Calculated properties

Crystal & Symmetry & Method & Remark & Enthalpy of formation [eV per atom] & experiment \\
\hline
Ba$_2$HfGeO$_6$ & P4/mmm, tetragonal & HSE06 & - & -2.90 & - \\
CdCu7S5Se3 & P3m1 & HSE06 & doubtful: it includes the strain energy of another functional's geometry & -0.12 & - \\
Sc$_3$SnC$_2$ & P6$_3$/mmc, hexagonal & HSE06 & - & -0.65 & - \\
NaCu$_3$Te$_2$ & R$\bar{3}$m, rhombohedral & PET-OMat-S (machine-learned potential) & - & -0.21 & - \\
Rb$_2$SnH$_5$F & I4mm, tetragonal & r2SCAN & - & -0.58 & - \\
Rb$_3$ReO$_4$ & Imm2, orthorhombic & MACE-MPA-0+D3(BJ) (machine-learned potential) & - & -1.75 & - \\
Sc2Ir3Pb2 & R3m & HSE06 & - & -0.63 & - \\
Be$_2$C & Fm$\bar{3}$m, cubic & LAK & - & -0.26 & formation enthalpy -28 kcal/mol (cubic) \\
PbCd$_4$S$_5$ & R3m, rhombohedral & TPSS & doubtful: it includes the strain energy of another functional's geometry & -0.54 & - \\
CuGaOS & P2$_1$/c, monoclinic & WC & doubtful: it includes the strain energy of another functional's geometry & -0.97 & - \\
Nb4CrOsB4 & P4/m & PET-OMat-S (machine-learned potential) & - & -0.59 & - \\
NaF$_2$H & R$\bar{3}$m, rhombohedral & r2SCAN & - & -2.41 & formation enthalpy -920.5 kJ/mol (298.15 K, evaluated thermochemical table) \\